Calculated properties

ordered Sn$_{0.5}$Si$_{0.5}$O$_{2}$ [P$\bar{3}$m1]
functional: MACE-MPA-0+D3(BJ) (machine-learned potential)
cell volume per atom: 22.1 Å³ per atom

yttrium aluminum nitride (YAl$_{3}$N$_{4}$) [Pm]
functional: PET-MAD-S 1.6 (machine-learned potential)
cell volume per atom: 12.2 Å³ per atom

barium antimonide (Ba$_{4}$Sb$_{3}$) [I$\bar{4}$3d]
functional: GGA-PBEsol
cell volume per atom: 39.8 Å³ per atom

InAl2BP4 [R3m]
functional: r²SCAN+D3(BJ)-ATM
cell volume per atom: 19.4 Å³ per atom

A15 Mo$_{3}$Os [Pm$\bar{3}$n], (001) in-plane biaxial strain of -1.2%
functional: GGA-PBEsol
cell volume per atom: 14.9 Å³ per atom
experimental value: unstrained Mo3Os (Pm-3n): volume = 15.33 Å³/atom (diffraction)

ordered Mg$_{0.5}$Zn$_{0.5}$O [P4/mmm], (001) in-plane biaxial strain of -1.5%
functional: PET-OMat-S+D3(BJ) (machine-learned potential)
cell volume per atom: 9.5 Å³ per atom

Mn-Fe compound MnFe$_{7}$ [P2/m], (001) in-plane biaxial strain of +2%
functional: GGA-PBE
cell volume per atom: 11.7 Å³ per atom

rocksalt InN [Fm$\bar{3}$m]
functional: r²SCAN
cell volume per atom: 12.7 Å³ per atom
experimental value: InN (P63mc): volume = 15.39 Å³/atom (diffraction)

zirconium tin selenide (ZrSnSe$_{4}$) [P$\bar{4}$m2], under 2 GPa pressure
functional: GGA-PBE
cell volume per atom: 25.0 Å³ per atom

TiAlO3 [R3c]
functional: SevenNet-l3i5 (machine-learned potential)
cell volume per atom: 9.7 Å³ per atom

w-AlN, +1% uniaxial deformation along [1$\bar{1}$00]
functional: GGA-PBEsol
cell volume per atom: 10.5 Å³ per atom
experimental value: unstrained AlN (P63mc): volume = 10.43 Å³/atom (diffraction)

cubic perovskite BaTiO$_{3}$, (001) in-plane biaxial strain of +1%
functional: PBEsol+U
cell volume per atom: 13.0 Å³ per atom
experimental value: unstrained BaTiO3 (Pm-3m): volume = 12.87 Å³/atom (diffraction)

Ti-Ta-W compound TiTaW$_{2}$ [P$\bar{3}$m1], -1% uniaxial deformation along [11$\bar{2}$0]
functional: PET-OMAD-S (machine-learned potential)
cell volume per atom: 16.1 Å³ per atom

cobalt nickel germanide (CoNiGe$_{2}$) [Pmc2$_{1}$], (100) in-plane biaxial strain of -1.5%
functional: GGA-PBE
cell volume per atom: 13.4 Å³ per atom

ordered Cd$_{0.5}$Zn$_{0.5}$O [P$\bar{4}$m2]
functional: r²SCAN
cell volume per atom: 13.9 Å³ per atom

Hg$_{4}$S$_{2}$TeSe [P$\bar{4}$m2], (110) in-plane biaxial strain of +1.2%
functional: GGA-PBEsol
cell volume per atom: 28.7 Å³ per atom

titanium niobium oxide (TiNbO$_{4}$) [P$\bar{4}$m2], under 7.5 GPa pressure
functional: PET-OMat-S (machine-learned potential)
cell volume per atom: 10.1 Å³ per atom

B1 HfN, (001) in-plane biaxial strain of +1.5%
functional: LDA
cell volume per atom: 11.4 Å³ per atom
experimental value: unstrained HfN (Fm-3m): volume = 11.53 Å³/atom (diffraction)

pyrochlore Y$_{2}$Zr$_{2}$O$_{7}$
functional: GGA-PBEsol
cell volume per atom: 12.9 Å³ per atom

PbSi$_{4}$C$_{5}$ [R3m], (0001) in-plane biaxial strain of +1.2%
functional: PET-MAD-S 1.6 (machine-learned potential)
cell volume per atom: 12.1 Å³ per atom

Pd5CuSn2 [Pmm2]
functional: MACE-MPA-0 (machine-learned potential)
cell volume per atom: 16.1 Å³ per atom

Hf2MoTiO8 [P-4m2]
functional: PET-OMat-S (machine-learned potential)
cell volume per atom: 10.7 Å³ per atom

Pb-Sn compound PbSn [P4/mmm]
functional: r²SCAN
cell volume per atom: 31.0 Å³ per atom

4H-SiC, (0001) in-plane biaxial strain of -1.2%
functional: LDA
cell volume per atom: 9.9 Å³ per atom
experimental value: unstrained SiC (24-layer polytype, R3m): volume = 10.37 Å³/atom (diffraction)